Calculated properties

| crystal | symmetry | case | method | remark | ω_max(Γ) [cm-1] | observed |
|---|---|---|---|---|---|---|
| B1 RbF | - | under an applied pressure of 3 GPa | PET-OMAD-S (machine-learned potential) | without LO-TO splitting | 183 | RbF (Fm-3m) at ambient pressure: highest zone-centre phonon 156 cm⁻¹ (far-infrared reflection) |
| 3R-CuAlO2 | - | under an applied pressure of 16 GPa | PBEsol | without LO-TO splitting | 822 | CuAlO2 (rhombohedral delafossite, R-3m) at ambient pressure: highest zone-centre phonon 767.2 cm⁻¹ (Raman spectroscopy) |
| CsCl-type CaPd | Pm-3m | - | PBEsol | without LO-TO splitting | 163 | - |
| VGa2 | P6/mmm | - | PET-OMat-S (machine-learned potential) | without LO-TO splitting | 224 | - |
| B1 ZrN | - | (001) in-plane biaxial strain of -1.5% | PET-OMat-S (machine-learned potential) | without LO-TO splitting | 500 | - |
| beta-Li3N | P63/mmc | - | PET-OMAD-S (machine-learned potential) | without LO-TO splitting | 619 | - |
| defect chalcopyrite HgIn2Te4 | I-4 | - | PBEsol | without LO-TO splitting | 173 | - |
| CSi2 | P3m1 | - | PBEsol | without LO-TO splitting | 776 | - |
| rutile GeO2 | - | - | PBE | without LO-TO splitting | 803 | highest zone-centre phonon 870 cm⁻¹ (rutile, single crystal, nonpolarized backscattering Raman) |
| TiMo3 | Cmmm | - | PBEsol | without LO-TO splitting | 259 | - |
| TaInN2 | P3m1 | - | MACE-MPA-0 (machine-learned potential) | doubtful: it relaxed to a cell whose proportions differ from the given one's by over 8%; without LO-TO splitting | 697 | - |
| wurtzite SiC | - | (10-10) in-plane biaxial strain of -1.5% | PET-OMat-S+D3(BJ) (machine-learned potential) | without LO-TO splitting | 865 | unstrained SiC (3-layer polytype, F-43m): highest zone-centre phonon 795 cm⁻¹ (Raman) |